HSE06@PBE gives the (110) surface of ZrSnS4 (Imma) (5.1 Å film) a calculated band gap E_g of 2.25 eV.
HSE06@PBE predicts that the (001) surface of MgTa2O6 (P42/mnm) (18.4 Å film) has an ionisation energy of 8.74 eV.
SevenNet-l3i5 (machine-learned potential) predicts that ScGaSi2O7 (C2) has an average volume per atom of 11.2 A^3/atom.
DFT (PBEsol) gives the V_Zr^{×} defect in ordered Hf0.25Zr0.75N (Pm-3m) (periodic cell with 32 atoms) an avg. 1NN radial relaxation around the defect (+ outward, − inward) of 0.049 Å and a greatest distance moved by any host atom of 0.056 Å.
HSE06@PBE gives NaLaZn3CdP4 (Pm) a calculated band gap E_g of 1.15 eV.
DFT (r2SCAN) predicts that Mg2TiGeO6 (R3) (remark: doubtful: it includes the strain energy of another functional's geometry) has a MgGeO3–MgTiO3 mixing energy (R-3 endmembers as reference) of 24.55 meV per atom.
Stillinger-Weber (force field) gives ordered Cd0.25Hg0.75Te (P-43m) an average volume per atom of 33.8 A^3/atom.
DFT (PBE) predicts that ZnFeTe2 (P-3m1) has a density of electronic states g(E) within roughly 0.2 eV on either side of the Fermi level of 0.325 states/eV per atom and a Fermi-surface average of v_F of 4.539 10⁵ m/s.
DFT (PBEsol) predicts that the (110) surface of vacancy-ordered double perovskite Cs2PtBr6 (Fm-3m) (7.5 Å film) has a mean NN distance of 2.724 Å, a film thickness (nucleus to nucleus) of 7.056 Å and a minimum atomic pair distance r_min of 2.463 Å.
Measurements on BAs (F-43m) find a volume of 13.63 Å³/atom (diffraction). DFT (PBE) predicts that cubic BAs (F-43m) has an average volume per atom of 13.9 A^3/atom.
PBE+D3(BJ) gives a 2D sheet of Sn3S2Se4 (C2/m) (1 monolayer) a mean NN distance of 2.647 Å, a height difference Δz between the highest and lowest atoms of 3.277 Å, a unit-cell parameter a of 3.769 Å and a unit-cell edge length b of 19.53 Å.
DFT (LDA) predicts that 2H-MoTe2 (remark: doubtful) has a reciprocal of the direction-averaged inverse hole effective mass of 1.462 mₑ.